CaCdNb4O12 (C2/m) by PET-OMAD-S (machine-learned potential) -> V/N 12.9 Å³/atom
Nb3Rh (Cmcm) by PET-OMat-S (machine-learned potential) -> V/N 17.2 Å³/atom; vs experiment: Nb3Rh (Pm-3n): volume 16.73 Å³/atom (diffraction)